DFT results

Compound  Space group  System  Method  Remark  Result  experiment
YInGa2O6  Cm  +1.2% uniaxial strain along [100]  GGA-PBE  doubtful  hole mass (harmonic mean over directions) 1.535 m_e  -
rhombohedral ScYO3  R3c  -  WC  -  calculated band gap 4.51 eV  ScYO3 (amorphous): band gap = 6.0 eV (film)
monoclinic Mo2CoS4  C2/m  -1.5% biaxial strain in the (010) plane  GGA-PBE  -  density of states within about 0.2 eV of the Fermi level 0.546 states/eV per atom; energy relative to the unstrained cell 5.865 meV/atom; mean in-plane stress, positive in tension -3.891 GPa  -
rhombohedral AuFeOS  R3m  +1.2% biaxial strain in the (0001) plane  rev-vdW-DF2  -  magnetic moment 0.50 μB/atom  -
PbTe  Fm-3m  -  PET-MAD-S 1.6 (machine-learned potential)  -  volume 35.2 Å³/atom  volume = 33.73 Å³/atom (diffraction)
trigonal GeScGa3Te7  P3m1  -  rev-vdW-DF2  doubtful: it includes the strain energy of another functional's geometry  formation energy -0.36 eV/atom  -
orthorhombic TaNbMoP3  Amm2  +1% uniaxial strain along [100]  GGA-PBEsol  -  density of states within about 0.4 eV of the Fermi level 0.353 states/eV per atom; energy relative to the unstrained cell 1.428 meV/atom; uniaxial stress, positive in tension 3.055 GPa  -
c-HfO2  -  -  r²SCAN  -  bulk modulus 279 GPa  HfO2 (PbCl2 type, Pnma): bulk modulus = 340 GPa